Computed values

At the MACE-MPA-0 (machine-learned potential) level, FeRu in P4/mmm shows a G$_{H}$ of 85.56 GPa, a VRH-averaged elastic modulus E of 223.0 GPa, a C$_{11}$ of 316.9 GPa, a C$_{12}$ of 50.48 GPa, a C$_{13}$ of 189.8 GPa and a C$_{33}$ of 255.3 GPa.

At the DFT (PBEsol) level, the (001) surface of β-MoGe2 in I4/mmm (16.4 Å film) shows a surface energy per unit area of 1.75 J m⁻².

At the PET-OMat-S (machine-learned potential) level, a neutral Li-on-Na antisite in NaLiTa2O6 in R3 (40-atom cell, from the pure elements) shows an energy of formation of -0.23 eV.

According to HSE06 hybrid DFT, Al$_{6}$As$_{2}$PSb$_{3}$ in Cm has a calculated minimum vertical band gap of 1.179 eV.

At the DFT (PBEsol) level, an atomically thin sheet of ZrSn$_{2}$Se$_{6}$ shows an enthalpy of formation of -0.61 eV atom⁻¹.

According to vdW-DF-cx, the (001) face of HfZr$_{2}$CN$_{2}$ in Immm (thickness t = 4.9 Å) (remark: doubtful: it includes the strain energy of another functional's geometry) has a surface energy per unit area of 3.01 J m⁻².

At the DFT-LDA level, Si$_\text{Sb}$ (next to 6 Se) in a sheet of Sb$_{2}$Se$_{2}$Te (-1.6% in-plane biaxial strain, 7.14% Si doping) (remark: doubtful) shows a work function of 5.14 eV.

According to PBEsol+D3(BJ), the (010) face of Au$_{3}$In$_{2}$Bi in C2/m (thickness t = 8.1 Å) has a DOS near E$_{F}$ (about ±0.2 eV) of 0.377 states/eV per atom.

At the LAK level, Si2COS in Cc (remark: doubtful: it includes the strain energy of another functional's geometry) shows an enthalpy of formation of -0.96 eV atom⁻¹.

At the MACE-MPA-0 (machine-learned potential) level, In3Al2P3As2 in R3m shows a bulk modulus B of 70 GPa.

At the MACE-MPA-0+D3(BJ) (machine-learned potential) level, Se$_\text{As}$ in In$_{2}$Al$_{2}$P$_{3}$As in Pm (substitution level 1/4) shows a substitutional energy of -0.58 eV.

At the DFT (PBE) level, NbMoTe4 in P-6m2 shows a DOS near E$_{F}$ (about ±0.4 eV) of 0.465 states/eV per atom.

According to DFT-LDA, the (001) surface of pyrite-type PtSb2 in Pa-3 (9.8 Å film) has a work function of 4.90 eV.

According to PBE+D3(BJ), an atomically thin sheet of NbS$_{2}$ in R$\bar{3}$m (N = 3 layers) has a work function of 5.36 eV.

Experimentally, bulk MoP2 (orthorhombic Cmc21) has a band gap of 0 eV (metallic, no gap). At the DFT (PBE) level, the (010) face of MoP$_{2}$ in Cmc2$_{1}$ (thickness t = 22.5 Å) shows a calculated band gap E$_{g}$ of 0.00 eV.

According to SevenNet-l3i5 (machine-learned potential), SnPbSeTe in I$\bar{4}$m2 has an enthalpy of formation of -0.40 eV atom⁻¹.